Computed values

formula  space group  case  experimental value  method  volume [Å3/atom]
ordered In0.5Ga0.5P0.5Sb0.5  Pmm2, #25  -  -  SevenNet-0 (machine-learned potential)  28
tiemannite (mercury selenide)  -  (111) in-plane biaxial strain of +2.4%  unstrained HgSe (F-43m): volume 27.98 Å³/atom (diffraction)  DFT (PBE)  32
AlGaYN3  Cm, #8  +1.5% [001] uniaxial strain  -  PET-MAD-S 1.6+D3(BJ) (machine-learned potential)  13
Ga6In4NiSr2  I4/mmm, #139  -  -  DFT (PBE)  23
InGa3Al2N6  P3m1  -  -  DFT (PBE)  12
HfMoCN  P-6  at 8 GPa  -  PW91  12
β-germanium nitride  -  -  -  DFT-LDA  12
ordered Cs1.5Rb1.5OBr  Fmmm, #69  -  -  SevenNet-l3i5 (machine-learned potential)  38
W2Mo  P-3m1  -1.5% biaxial strain in the (0001) plane  -  DFT (PBEsol)  15
ZnMo3Ta3Ge  R3, #146  +2.4% [0001] uniaxial strain  -  PET-OMAD-S (machine-learned potential)  16
ScRuZn2  Fm-3m  -  -  DFT (PBEsol)  15
MnCo7  Cmm2  -  -  MACE-MPA-0 (machine-learned potential)  11
ZrCa3CAs2  P-6m2, #187  -  -  DFT (PBEsol)  24
Zn6S5Se  P3m1, #156  (0001) in-plane biaxial strain of +1.5%  -  Stillinger-Weber (force field)  21
Fe3Mn  P4/mmm, #123  (110) in-plane biaxial strain of +2%  -  DFT (PBE)  12
Ge9Sn  Imm2  -  -  DFT (PBEsol)  24